Calculations on HfTi2B4 (space group Immm) with r2SCAN meta-GGA yield a volume per atom of 10.3 Å3/atom.
Calculations on CH6BF4N3 (space group R3m) (under 6 GPa pressure) with rVV10 yield a volume per atom of 7.4 Å3/atom. Measurements on CH6BF4N3 (R3m) at ambient pressure find a volume of 9.73 Å³/atom (diffraction).
With SevenNet-0 (machine-learned potential), we obtain for zircon-type lutetium orthovanadate a volume per atom of 13.1 Å3/atom. Experimentally, it has a volume of 12.80 Å³/atom (298 K, diffraction).
With DFT (PBEsol), we obtain for CsLiTeBr4Cl2 (space group C2) a volume per atom of 35.7 Å3/atom.
Calculations on KNp2Te6 (space group Immm) ((001) plane strained biaxially by +2%) with MACE-MPA-0 (machine-learned potential) yield a volume per atom of 35.2 Å3/atom.
Calculations on SnMoSe4 (space group Cm) (under 8 GPa pressure) with DFT-LDA yield a volume per atom of 19.4 Å3/atom.
Calculations on Fe3Zn (space group I4/mmm) with r2SCAN meta-GGA (remark: doubtful: it relaxed to a cell whose proportions differ from the given one's by over 8%) yield a volume per atom of 12.2 Å3/atom.
Calculations on Al3Y3AgCuIn (space group P-6) with PET-MAD-S 1.6 (machine-learned potential) yield a volume per atom of 21.2 Å3/atom.
Calculations on HfZrRuNi (space group P4mm) with DFT (PBEsol) yield a volume per atom of 16.2 Å3/atom.
Calculations on In2Al3P5 (space group R3m) with r2SCAN meta-GGA yield a volume per atom of 22.5 Å3/atom.
Calculations on MgHg2STe2 (space group Cm) (under 1 GPa pressure) with r2SCAN meta-GGA yield a volume per atom of 30.6 Å3/atom.
Calculations on Au3Cd2AsO6 (space group C2/m) with r2SCAN meta-GGA yield a volume per atom of 14.1 Å3/atom.
Calculations on ordered Hf0.5Zr0.5SeTe (space group C2/m) with HSE06+D3(BJ) yield a volume per atom of 26.2 Å3/atom.
With SevenNet-l3i5 (machine-learned potential), we obtain for TaRuCu2 (space group Pmmn) a volume per atom of 13.9 Å3/atom.
With MACE-MPA-0 (machine-learned potential), we obtain for Ti3V3MoCo (space group Fmmm) a volume per atom of 14.2 Å3/atom.
With DFT (PBEsol), we obtain for Nb4Co3PtSi8 (space group I-42m) a volume per atom of 13.9 Å3/atom.
Calculations on ordered LaAl0.75In0.25 (space group C2/m) with rev-vdW-DF2 yield a volume per atom of 27.6 Å3/atom.
Calculations on NaFeH3 (space group P63/mmc) (parallel magnetic moments) with DFT-LDA yield a volume per atom of 9.3 Å3/atom.
With r2SCAN meta-GGA, we obtain for Nb4Fe5Ge (space group P4/mmm) a volume per atom of 14.4 Å3/atom.
With DFT (PBEsol), we obtain for Ni2AgCuIn2 (space group P3m1) a volume per atom of 14.8 Å3/atom.
With HSE06 hybrid DFT, we obtain for CuPN2 (space group I-42d) (-0.8% biaxial strain in the (100) plane) a volume per atom of 9.5 Å3/atom.
With r2SCAN meta-GGA, we obtain for WNb (space group Cmme) a volume per atom of 16.8 Å3/atom.
Calculations on Sr3Zn2Sn2 (space group Immm) ((001) plane strained biaxially by +1.5%) with SevenNet-0 (machine-learned potential) yield a volume per atom of 32.0 Å3/atom.
With r2SCAN meta-GGA, we obtain for Cu2SnSTe2 (space group P3m1) a volume per atom of 21.4 Å3/atom.